| Formula | Space group | Case | Theory | Remark | Theoretical band gap [eV] | experiment |
|---|---|---|---|---|---|---|
| ordered Ta0.5Nb0.5N | Pmm2, #25 | 2 + 2 superlattice | DFT-HSE06 | - | 0.00 | - |
| TaTiCo2 | P4/mmm, #123 | 1 + 1 superlattice | DFT (LDA) | - | 0.00 | - |
| CaCoAuGe2 | I-4m2, #119 | - | DFT-r2SCAN | - | 0.00 | - |
| Ta4FeCo | I422, #97 | - | DFT-HSE06 | - | 0.00 | - |
| A15 Nb3Sb | - | - | DFT-HSE06 | - | 0.00 | band gap = 0 eV (a metal, no gap) |
| MnCoFe6Pd2Ni2 | Pm, #6 | 1 + 1 superlattice | DFT-PBEsol | doubtful | 0.00 | - |
| LaRhPdBiAs | P4/nmm, #129 | - | vdW-DF-C09 | - | 0.00 | - |
| Sc2Co3Ir3B4 | P6/mmm, #191 | 2 + 2 superlattice | mBEEF | - | 0.00 | - |